Simulation summary

Q: What does r²SCAN give for Ta22TlGa5SnC16 (space group P3m1)?
A: The density is 13.50 g/cm³, the energy above competing phases is 25 meV/atom, the cohesive energy is 7.64 eV/atom and the states at Fermi level is 0.26 per eV per atom.

Task: estimate the r²SCAN result for a neutral O-site vacancy in KDyP2O7·2H2O (space group P2_1/c) (remark: 4f moments left out).
Answer: change of the net moment by a vacancy 0.00 μB

Q: What does G₀W₀@r2SCAN, with the vacuum from r2SCAN give for scandium carbodiimide (01-12) (space group R-3c)?
A: The electron affinity by G0W0 is 2.52 eV and the ionisation energy by G0W0 at the most stable face is 8.10 eV.

Q: What does RPBE give for alpha-lithium magnesium nitride (110) (space group F-43m)?
A: The adsorption energy of H by RPBE is -0.91 eV.

Q: What does r²SCAN give for V21C20H (space group C2/m)?
A: The density is 5.83 g/cm³, the cohesive energy is 6.57 eV/atom and the states at Fermi level is 0.529 per eV per atom.

Task: estimate the r2SCAN+rVV10 result for Li2CdTe2 (01-12) (space group P3m1).
Answer: surface energy 0.34 J/m2

Task: estimate the r²SCAN result for WCo2Rh (001) (space group Cmcm).
Answer: surface energy 2.63 J/m2

Task: estimate the HSE result for Ba7MgIr8F48 (space group P1).
Answer: calculated band gap 0.83 eV

Q: What does r²SCAN give for alpha-lead(II) tellurite?
A: The volume is 18.2 Å³/atom.
Measurements on it find a volume of 17.79 Å³/atom (diffraction).

Q: What does r²SCAN give for TlCaVO4 (space group Pnma)?
A: The net moment is 0.00 μB/atom.

Task: estimate the r²SCAN result for Na2BeSiSe4 (space group I-4).
Answer: density-of-states mass of the electrons 0.48 mₑ, density-of-states mass of the holes 0.69 mₑ, electrons' least distance to the next band, among the states near their edge 0.28 eV, electron mass in the lightest direction 0.49 mₑ, electron mass in the heaviest direction 0.57 mₑ and distance from the electrons' edge to the other spin's 0.00 eV

Task: estimate the r2SCAN+rVV10 result for Hf5Te6 (space group P-3m1).
Answer: density 10.06 g/cm³, cohesive energy 5.19 eV/atom and states at Fermi level 0.431 per eV per atom

Q: What does r2SCAN+rVV10 give for GaO(OH) (space group P63mc)?
A: The density-of-states mass of the electrons is 0.32 mₑ, the density-of-states mass of the holes is 13.37 mₑ, the electrons' least distance to the next band, among the states near their edge is 1.88 eV, the electron mass in the lightest direction is 0.30 mₑ, the electron mass in the heaviest direction is 0.39 mₑ and the distance from the electrons' edge to the other spin's is 0.00 eV.

Q: What does r²SCAN give for Y2UZrN5H (space group P1)?
A: The volume is 13.9 Å³/atom.

Task: estimate the RPBE result for ZrWGe4 (space group P6_422) (slab: large).
Answer: adsorption energy of N by RPBE -0.72 eV

Task: estimate the HSE result for Pb4Al2O7 (space group P-3).
Answer: calculated band gap 2.43 eV

Task: estimate the r²SCAN result for AlTi6O3 (01-11) (space group P-3m1).
Answer: surface energy 1.81 J/m2

Task: estimate the r²SCAN result for Mg3WO6 (space group Ia-3).
Answer: bulk modulus 148 GPa

Q: What does r²SCAN give for Ba4Ta2O9 (space group P321)?
A: The density is 6.75 g/cm³, the energy above competing phases is -37 meV/atom and the cohesive energy is 6.56 eV/atom.

Q: What does r²SCAN give for L21 ScNi2Al (221) (nonmagnetic calculation)?
A: The surface energy is 1.87 J/m2.

Task: estimate the r2SCAN+rVV10 result for Mg8MoSn7Sb15Te (space group P1).
Answer: shear modulus 15 GPa and Young's modulus 40 GPa

Task: estimate the HSE result for LiAgSiS3 (space group Cc).
Answer: net moment 0.00 μB/atom

Task: estimate the r²SCAN result for TlLu7Ge4O20 (space group P1).
Answer: net moment 0.00 μB/atom

Q: What does r2SCAN+rVV10 give for the (110) surface of HfSb2 (space group I4/mcm)?
A: The work function is 4.63 eV.

Task: estimate the r²SCAN result for Be4SeS3 (100) (space group Pmn2_1).
Answer: surface energy 0.59 J/m2

Q: What does B3LYP give for Sr13YCu27PdO28 (space group P1)?
A: The volume is 15.7 Å³/atom.

Task: estimate the r2SCAN+rVV10 result for ruthenia (space group Pnma).
Answer: largest atomic moment 0.72 μB, magnetisation 0.00 T, size of the spin polarisation at Fermi level 0.00 % and lead of parallel spins over the best other order -43 meV per magnetic atom

Task: estimate the r²SCAN result for YPd2 (space group Fd-3m).
Answer: volume 18.7 Å³/atom

Task: estimate the r²SCAN result for PdBe4Zn (space group F-43m).
Answer: energy of formation -0.32 eV/atom

Task: estimate the r2SCANh result for barium divanadate (space group C2/m).
Answer: energy of formation -3.00 eV/atom

Q: What does HSE give for Ag6GeO4(SO4) (space group I4_1/amd)?
A: The net moment is 0.00 μB/atom.

Task: estimate the r²SCAN result for NaLa4Rh6Ga6 (space group Im-3m).
Answer: energy of formation -0.76 eV/atom